{"compound": "ordered Sn0.5Ge0.5", "space_group": "Pmma", "system": "neutral tin on the germanium site (Sn_Ge), 32-atom host supercell, Ge-rich regime", "method": "RPBE+D3", "remark": "doubtful: it includes the strain energy of another functional's geometry", "formation energy [eV]": -0.05}
{"compound": "ordered Ga0.5Al0.5As(010) surface", "space_group": "Pmc2_1", "system": "20.8 Å thick layer", "method": "MS2", "electron affinity [eV]": 3.80}
{"compound": "Al15SnTe4Se4S8", "space_group": "P3m1", "method": "PBE+D3(BJ)", "calculated widest gap near the Fermi level [eV]": 0.358, "calculated gap between filled and empty levels [eV]": 0.000}
{"compound": "SrCaPBr(110) surface", "space_group": "P4/mmm", "system": "9.2 Å thick layer", "method": "GGA-PBEsol", "ionization energy [eV]": 3.33}
{"compound": "CaScPt4", "space_group": "F-43m", "system": "neutral scandium on the platinum site (Sc_Pt), 24-atom cell, μi = μi(pure element)", "method": "GGA-PBE", "remark": "doubtful: it includes the strain energy of another functional's geometry", "formation energy [eV]": -0.16}
{"compound": "Ge2Si(11-20) surface", "space_group": "P3m1", "system": "film thickness: 4.0 Å, termination: H", "method": "GGA-PBE", "remark": "doubtful: it includes the strain energy of another functional's geometry", "surface energy relative to the bulk and H2 molecules [J/m²]": 0.240}
{"compound": "La2LuAlO6", "space_group": "C2/m", "method": "GGA-PBEsol", "electron effective mass [electron masses]": 1.12}
{"compound": "MoGe(001) surface", "space_group": "P2_13", "system": "10.0 Å thick layer", "method": "MACE-MPA-0 (machine-learned potential)", "surface energy [J/m²]": 1.65}
{"compound": "ordered SnSe0.375S0.625", "space_group": "Cm", "method": "DFT-LDA", "remark": "doubtful: it includes the strain energy of another functional's geometry", "energy of mixing from SnS and SnSe in the Pnma structure [meV/atom]": 8.506}
{"compound": "zinc-blende Si0.5Ge0.5(110) surface", "system": "film thickness: 7.9 Å, termination: H", "observed": "Si0.5Ge0.5 (alloy, amorphous): optical gap 1.45 eV (film, hydrogenated a-Si,Ge:H, about 50 at.% Ge, glow discharge, Tauc plot)", "method": "GGA-PBE", "calculated band gap [eV]": 1.27}
{"compound": "Si2GeO6", "space_group": "C2", "method": "MACE-MPA-0 (machine-learned potential)", "energy of mixing from SiO2 and GeO2 in the P3221 structure [meV/atom]": 8.072}
{"compound": "Sr2CuO3(001) surface", "space_group": "Immm", "system": "19.0 Å thick layer", "method": "r²SCAN", "remark": "doubtful", "surface energy [J/m²]": 0.74}
{"compound": "Yb4S3O", "space_group": "Pm-3m", "method": "GGA-PBE", "highest zone-centre vibration of the computed cell [cm⁻¹]": 290.2, "hole mass (harmonic mean over directions) [m_e]": 0.632}
{"compound": "HfTiN(100) surface", "space_group": "Cmmm", "system": "13.9 Å thick layer", "method": "r²SCAN", "work function [eV]": 3.62}
{"compound": "InAl2N3", "space_group": "Cm", "method": "DFT-LDA", "volume [Å³ per atom]": 11.7}
{"compound": "CsCaBr3", "space_group": "P63/mmc", "system": "(10-10) surface, 20.0 Å film", "method": "RPBE", "ionization energy [eV]": 5.98}
{"compound": "Y2ScInN4(100) surface", "space_group": "I4/mmm", "system": "7.2 Å thick layer", "method": "DFT-LDA", "remark": "doubtful: it includes the strain energy of another functional's geometry", "surface energy [J/m²]": 1.25}
{"compound": "Ti3Co3GeSi2", "space_group": "P-62m", "method": "PW91", "density of states within about 0.4 eV of the Fermi level [states/eV per atom]": 0.692}
{"compound": "GeSiO4", "space_group": "Pmn21", "system": "neutral Si-on-Ge antisite, 48-atom cell", "method": "GGA-PBEsol", "mean outward shift of the defect site's first shell of neighbours [Å]": -0.074, "largest shift of a host atom [Å]": 0.086}
{"compound": "CdZnSSe", "space_group": "R3m", "system": "neutral Cd-on-Zn antisite, 28-atom cell", "observed": "Cd0.5Zn0.5S0.5Se0.5 (wurtzite, P63mc): band gap 2.45 eV (film, 300 K, optical transmission)", "method": "HSEsol", "calculated widest gap near the Fermi level [eV]": 2.229, "calculated gap between filled and empty levels [eV]": 2.229}
{"compound": "ordered CuIn0.5Al1.5(110) surface", "space_group": "Fmm2", "system": "8.6 Å thick layer", "method": "GGA-PBEsol", "remark": "doubtful", "density of states within about 0.2 eV of the Fermi level [states/eV per atom]": 0.358}
{"compound": "LiHg3(0001) surface", "space_group": "P6_3/mmc", "system": "7.2 Å thick layer", "method": "r²SCAN", "work function [eV]": 3.93}
{"compound": "MnCoPdNi", "space_group": "Pmm2", "system": "(110) surface, 4.2 Å film", "method": "GGA-PBEsol", "surface energy [J/m²]": 1.98}
{"compound": "ordered AlP0.75As0.25", "space_group": "R3m", "system": "neutral aluminum on the phosphorus site (Al_P) (site 1 of 3), 32-atom simulation cell", "method": "GGA-PBE", "remark": "doubtful", "net spin moment of the cell [μB]": 0.222, "largest spin moment on one atom [μB]": 0.022}